DFT results

BiTlO2 (P-4) was studied in r²SCAN+rVV10, where its ρ equals 9.51 g cm⁻³, its decomposition energy ΔEd (compound minus competing phases) equals 6 meV atom⁻¹ and its cohesion energy equals 3.75 eV per atom.
AuBe2 (Fd-3m) was studied in r2SCAN meta-GGA, where its average volume per atom equals 10.9 Å³/atom.
Within HSE06 hybrid DFT, Sr2PbO4 (Pbam) is found to have a calculated smallest direct gap of 2.84 eV. In the lab, Sr2PbO4 (Pbam) shows an optical gap of 1.75 eV (roughly, at room temperature, by diffuse reflectance, on a powder).
LiMnTiI6 (P312) was studied in r²SCAN+U+rVV10 (remark: the magnetic order is undecided), where its magnetic moment per atom equals 0.00 μB/atom.
HfMnO3 (R-3c) was studied in r²SCAN+U, where its average volume per atom equals 12.2 Å³/atom.
Within GGA-PBE, Cs4TlIBr4 (C2/m) is found to have a magnetic moment per atom of 0.00 μB/atom.
Within r2SCAN meta-GGA, Be2Co2Zr (C2/m) is found to have a ρ of 6.31 g cm⁻³, a decomposition energy ΔEd (compound minus competing phases) of 122 meV atom⁻¹, a cohesion energy of 4.71 eV per atom and a DOS at the Fermi level of 0.38 per eV per atom.
epsilon-TiH2 (I4/mmm) was studied in r2SCAN meta-GGA, where its formation enthalpy equals -0.54 eV per atom. Experimentally, TiH2 (I4/mmm) has a formation enthalpy of -144 kJ/mol (the most negative of five values that differ by 15%).
Within r2SCAN meta-GGA, PdMg2PrSb (I4/mmm) is found to have a ρ of 6.09 g cm⁻³ and a DOS at the Fermi level of 0.338 per eV per atom.
Within r²SCAN+rVV10, BiAgTe2 (R-3m) is found to have a formation enthalpy of -0.18 eV per atom.
Within GGA-PBE, Rb2AgVSe4 (Fddd) is found to have an average volume per atom of 45.2 Å³/atom.
Within r²SCAN+U, MoVCsCl6 (P3m1) is found to have a ρ of 2.79 g cm⁻³.
TlCu2Br3 (Cmcm) was studied in HSE06 hybrid DFT, where its calculated electronic band gap equals 3.19 eV.
Within r²SCAN+U, CoRb2O3 (Cmcm) is found to have a ρ of 3.87 g cm⁻³ and a decomposition energy ΔEd (compound minus competing phases) of -35 meV atom⁻¹.
Within r2SCAN meta-GGA, PdNa2H6 (Fm-3m) is found to have a ρ of 2.74 g cm⁻³, a decomposition energy ΔEd (compound minus competing phases) of 0 meV atom⁻¹ and a cohesion energy of 2.50 eV per atom.
Within r2SCAN meta-GGA, ZnCu2O4 (I4_1/amd) is found to have an average volume per atom of 10.9 Å³/atom.